First-principles data

| compound | symmetry | system | measured | method | theoretical band-gap energy [eV] |
|---|---|---|---|---|---|
| orthorhombic CdMgZn2Te4 | #25 | +4.5% uniaxial deformation along [010], cell otherwise fixed | - | HSE06@PBE | 1.6 |
| AgHgClBr | P3m1 | - | - | PBEsol | 0.0 |
| InAlP2 | P-4m2 | - | Al0.5In0.5P (alloy, F-43m): smallest direct gap = 2.69 eV (film, 5 K) | B3PW91 | 2.8 |
| tetragonal BaAl2ZrO6 | #121 | - | - | revTPSS | 3.0 |